At the PBEsol level, MgZnO₂ in No. 160 ((0001) plane strained biaxially by -0.75%) shows a lattice parameter a of 3.207 Å, a c-axis lattice parameter of 15.78 Å, a crystallographic density D_x of 4.314 g cm⁻³, an average nearest-neighbour interatomic distance of 1.962 Å, a minimum first-shell coordination distance d_min of Zn of 1.964 Å and a maximum distance from Zn to its first-shell neighbors of 1.977 Å.
As measured, BP (cubic, F-43m) at ambient pressure has a density of 2.97 g/cm³. As measured, BP (zinc blende, F-43m) at ambient pressure has a = 4.538 Å (single crystal, 100 K, single-crystal XRD). At the PBEsol level, zinc-blende BP (at a pressure of 20 GPa) shows a lattice parameter a of 4.375 Å, a crystallographic density D_x of 3.315 g cm⁻³, an average nearest-neighbour interatomic distance of 1.894 Å, a minimum first-shell coordination distance d_min of B of 1.894 Å, a maximum distance from B to its first-shell neighbors of 1.894 Å and a relative change in volume ΔV/V_0 of -9.359 %.
According to PBEsol, GeSiC₂ in No. 115 (+1% axial strain in the [001] direction) has a lattice parameter a of 3.147 Å, a c-axis lattice parameter of 4.497 Å, a crystallographic density D_x of 4.650 g cm⁻³, an average nearest-neighbour interatomic distance of 1.917 Å, a minimum first-shell coordination distance d_min of C of 1.900 Å and a maximum distance from C to its first-shell neighbors of 1.969 Å.
In experiments on unstrained SnS2 (berndtite, P-3m1), the density is 4.5 g/cm³ (synthetic). In experiments on unstrained SnS2 (trigonal layered, P-3m1), a = 3.646, c = 5.893 Å (single crystal, single-crystal XRD). According to PBE+D3(BJ), 2H-SnS₂ (-0.75% axial strain in the [11̄00] direction) has a lattice parameter a of 3.649 Å, a c-axis lattice parameter of 5.797 Å, a crystallographic density D_x of 4.521 g cm⁻³, an average nearest-neighbour interatomic distance of 2.573 Å, a minimum first-shell coordination distance d_min of Sn of 2.573 Å and a maximum distance from Sn to its first-shell neighbors of 2.583 Å.
In the lab, unstrained Ba2N (R-3m) shows a = 4.029, c = 22.425 Å (293 K, diffraction). According to PBEsol, Ba₂N in No. 166 ((0001) plane strained biaxially by +1%) has a lattice parameter a of 3.967 Å, a c-axis lattice parameter of 22.36 Å, a crystallographic density D_x of 4.718 g cm⁻³, an average nearest-neighbour interatomic distance of 2.721 Å, a minimum first-shell coordination distance d_min of Ba of 2.721 Å and a maximum distance from Ba to its first-shell neighbors of 2.721 Å.
According to PBEsol, ZnSiN₂ in No. 156 ((0001) plane strained biaxially by +1%) has a lattice parameter a of 3.071 Å, a c-axis lattice parameter of 5.182 Å, a crystallographic density D_x of 4.766 g cm⁻³, an average nearest-neighbour interatomic distance of 1.786 Å, a minimum first-shell coordination distance d_min of Zn of 1.943 Å and a maximum distance from Zn to its first-shell neighbors of 2.085 Å.
When RuO2 (P42/mnm) is measured, a = 4.49, c = 3.106 Å and the density is 7.05 g/cm³. At the PBEsol level, RuO₂ in No. 136 shows a lattice parameter a of 4.466 Å, a c-axis lattice parameter of 3.092 Å, a crystallographic density D_x of 7.166 g cm⁻³, an average nearest-neighbour interatomic distance of 1.933 Å, a minimum first-shell coordination distance d_min of O of 1.933 Å and a maximum distance from O to its first-shell neighbors of 1.972 Å.
Experiment gives AuCu3 (Pm-3m) a = 3.75 Å (L1_2). At the PBEsol level, L12 AuCu3 in Pm-3m shows a lattice parameter a of 3.713 Å, a crystallographic density D_x of 12.57 g cm⁻³ and an average nearest-neighbour interatomic distance of 2.626 Å.
Experimentally, unstrained LiAl (δ, Fd-3m) has a = 6.38 Å (precipitate in Al-Li alloys). Experimentally, unstrained LiAl (δ, cubic, Fd-3m) has a density of 1.725 g/cm³. According to PBEsol, beta-LiAl (+3% axial strain in the [111] direction) has a lattice parameter a of 6.371 Å, a crystallographic density D_x of 1.744 g cm⁻³, an average nearest-neighbour interatomic distance of 2.737 Å, a minimum first-shell coordination distance d_min of Li of 2.735 Å, a maximum distance from Li to its first-shell neighbors of 2.830 Å and an average lateral strain of -0.296 %.
In the lab, BaSe (Fm-3m) shows a = 6.6 Å (cubic, 298 K) and a density of 5.02 g/cm³ (cubic, 298 K). At the PBEsol level, rock-salt BaSe in No. 225 shows a lattice parameter a of 6.550 Å, a crystallographic density D_x of 5.113 g cm⁻³, an average nearest-neighbour interatomic distance of 3.275 Å, a minimum first-shell coordination distance d_min of Se of 3.275 Å and a maximum distance from Se to its first-shell neighbors of 3.275 Å.
Experiment gives ZnSe (F-43m) a = 5.67 Å (cubic) and a density of 5.26 g/cm³ (theoretical density). At the PBEsol level, ZnSe shows a lattice parameter a of 5.630 Å, a crystallographic density D_x of 5.373 g cm⁻³, an average nearest-neighbour interatomic distance of 2.438 Å, a minimum first-shell coordination distance d_min of Se of 2.438 Å and a maximum distance from Se to its first-shell neighbors of 2.438 Å.
Experiment gives unstrained KLiTe (P4/nmm) a = 4.839 Å (Guinier X-ray powder diffraction). At the PBEsol level, KLiTe in No. 129 (+2% axial strain in the [001] direction) shows a lattice parameter a of 4.748 Å, a c-axis lattice parameter of 7.799 Å, a crystallographic density D_x of 3.279 g cm⁻³, an average nearest-neighbour interatomic distance of 3.070 Å, a minimum first-shell coordination distance d_min of Li of 2.844 Å and a maximum distance from Li to its first-shell neighbors of 2.844 Å.
Experiment gives unstrained MgGeN2 (Pna21) a density of 4.41 g/cm³ (X-ray density, X-ray powder diffraction). At the PBEsol level, MgGeN2 in R3m (-0.75% biaxial strain in the (0001) plane) shows a lattice parameter a of 3.176 Å, a c-axis lattice parameter of 16.25 Å, a crystallographic density D_x of 4.387 g cm⁻³, an average nearest-neighbour interatomic distance of 1.870 Å and an ε_⊥ (normal to the (0001) plane) of 0.296 %.
According to PBEsol, GaBPSb in No. 156 has a lattice parameter a of 3.742 Å, a c-axis lattice parameter of 6.268 Å, a crystallographic density D_x of 5.097 g cm⁻³ and an average nearest-neighbour interatomic distance of 2.148 Å.
Experiment gives unstrained Os (P63/mmc) a = 2.73, c = 4.31 Å. Experiment gives unstrained Os (hexagonal, P63/mmc) a density of 22.58 g/cm³ (293 K). At the PBEsol level, Os in No. 194 ((0001) plane strained biaxially by -0.8%) shows a lattice parameter a of 2.706 Å, a c-axis lattice parameter of 4.325 Å, a crystallographic density D_x of 23.03 g cm⁻³, an average nearest-neighbour interatomic distance of 2.668 Å, a minimum first-shell coordination distance d_min of Os of 2.668 Å and a maximum distance from Os to its first-shell neighbors of 2.706 Å.
In the lab, Ag2F (P-3m1) shows a = 2.995, c = 5.712 Å (CdI2 type) and a density of 8.57 g/cm³. According to PBEsol, silver subfluoride (Ag₂F) has a lattice parameter a of 2.944 Å, a c-axis lattice parameter of 5.743 Å, a crystallographic density D_x of 9.041 g cm⁻³ and an average nearest-neighbour interatomic distance of 2.454 Å.
In experiments on unstrained TiCu (B11, P4/nmm), a = 3.12, c = 5.92 Å. In experiments on unstrained TiCu (amorphous), the density is 6.25 g/cm³. According to PBEsol, γ-TiCu in No. 129 ((001) plane strained biaxially by +3%) has a lattice parameter a of 3.170 Å, a c-axis lattice parameter of 5.663 Å, a crystallographic density D_x of 6.501 g cm⁻³, an average nearest-neighbour interatomic distance of 2.603 Å, a minimum first-shell coordination distance d_min of Ti of 2.627 Å and a maximum distance from Ti to its first-shell neighbors of 3.170 Å.
In experiments on unstrained Be2C (CaF2 type, Fm-3m), a = 4.34 Å. In experiments on unstrained Be2C (Fm-3m), the density is 2.42 g/cm³. At the PBEsol level, Be₂C in No. 225 (+1.6% axial strain in the [111] direction) shows a lattice parameter a of 4.328 Å, a crystallographic density D_x of 2.462 g cm⁻³, an average nearest-neighbour interatomic distance of 1.866 Å, a minimum first-shell coordination distance d_min of C of 1.866 Å, a maximum distance from C to its first-shell neighbors of 1.899 Å and an average lateral strain of -0.187 %.
In the lab, TiRu (CsCl type, Pm-3m) at ambient pressure shows a = 3.06 Å. At the PBEsol level, B2 TiRu in No. 221 (at a pressure of 9 GPa) shows a lattice parameter a of 3.008 Å, a crystallographic density D_x of 9.083 g cm⁻³, an average nearest-neighbour interatomic distance of 2.605 Å, a minimum first-shell coordination distance d_min of Ti of 2.605 Å, a maximum distance from Ti to its first-shell neighbors of 2.605 Å and a relative change in volume ΔV/V_0 of -3.490 %.
As measured, LiO (P63/mmc) at ambient pressure has a density of 2.3 g/cm³. As measured, LiO (P63/mmc) at ambient pressure has a = 3.164, c = 7.724 Å (diffraction). According to PBEsol, hexagonal LiO (at a pressure of 1.5 GPa) has a lattice parameter a of 3.105 Å, a c-axis lattice parameter of 7.518 Å, a crystallographic density D_x of 2.427 g cm⁻³, an average nearest-neighbour interatomic distance of 1.780 Å, a minimum first-shell coordination distance d_min of Li of 1.949 Å and a maximum distance from Li to its first-shell neighbors of 2.111 Å.
In experiments on Li (Im-3m) at ambient pressure, the density is 0.534 g/cm³ (at STP). In experiments on Li (bcc, Im-3m) at ambient pressure, a = 3.51 Å (higher-temperature allotrope). According to PBEsol, bcc Li (at a pressure of 2 GPa) has a lattice parameter a of 3.291 Å, a crystallographic density D_x of 0.647 g cm⁻³, an average nearest-neighbour interatomic distance of 2.850 Å, a minimum first-shell coordination distance d_min of Li of 2.850 Å, a maximum distance from Li to its first-shell neighbors of 2.850 Å and a relative change in volume ΔV/V_0 of -11.39 %.
When CdTe (F-43m) is measured, a = 6.482 Å (zincblende, 298 K) and the density is 5.86 g/cm³ (300 K). At the PBEsol level, CdTe shows a lattice parameter a of 6.501 Å, a crystallographic density D_x of 5.801 g cm⁻³, an average nearest-neighbour interatomic distance of 2.815 Å, a minimum first-shell coordination distance d_min of Te of 2.815 Å and a maximum distance from Te to its first-shell neighbors of 2.815 Å.
Measurements on unstrained LaC2 (body-centred tetragonal, I4/mmm) find a = 3.94, c = 6.572 Å. Measurements on unstrained LaC2 (tetragonal, I4/mmm) find a density of 5.29 g/cm³ (298 K). According to r2SCAN, CaC2-type LaC₂ ((001) plane strained biaxially by +1.2%) has a lattice parameter a of 4.002 Å, a c-axis lattice parameter of 6.563 Å, a crystallographic density D_x of 5.149 g cm⁻³, an average nearest-neighbour interatomic distance of 1.737 Å, a minimum first-shell coordination distance d_min of C of 1.287 Å and a maximum distance from C to its first-shell neighbors of 1.287 Å.